First-principles data

[DFT (LDA)] Al2CoCu (space group P4/mmm), uniaxial [110] strain of +0.8%: volume = 12 Å³/atom
[MACE-MPA-0 (machine-learned potential)] Cd2SSe (space group P-4m2), +2.4% shear strain between [100] and [001]: min. optical phonon freq. at Γ (imag. as negative) = 43.22 1/cm
[PBE+D3(BJ)] PbSiP2 (space group P3m1), -1.6% biaxial strain in the (0001) plane: strain along the (0001) plane normal = 0.483 %
[DFT-PBE] Nb2AsP (space group Imm2), +1% uniaxial strain along [001]: largest As–ligand distance in the first coordination shell = 2.654 angstrom, mean lateral strain ε_lat = -0.261 %
[revTPSS] Ir6AgNi (space group P-6m2): magnetization M = 0.4 μ_B/atom
[PET-MAD-S 1.6 (machine-learned potential)] AlLaSi (space group I41md): formation energy per atom = -0.7 eV atom⁻¹
[DFT-PBEsol] rock-salt CV (space group Fm-3m): volume = 9 Å³/atom [lab value: volume = 9.14 Å³/atom (diffraction)]
[DFT-PBE] As2LaPd2 (space group I4/mmm), biaxially strained by -1% in the (001) plane (remark: without LO-TO splitting): maximum zone-center phonon frequency (no LO-TO splitting) = 226 1/cm
[DFT-r2SCAN] TeZr (space group Fm-3m): N(E) within ~0.2 eV of E_F = 0.935 states/eV per atom
[DFT-PBEsol] spinel CdS4Y2, biaxially strained by -3% in the (001) plane (remark: doubtful): total (electronic + ionic) dielectric constant = 14
[WC] O6PbRu2Sr (space group P4/mmm), at 2 GPa: theoretical band gap E_g = 0.0 eV
[DFT (LDA)] Li3O6SbZn2 (space group C2/m): volume = 9 Å³/atom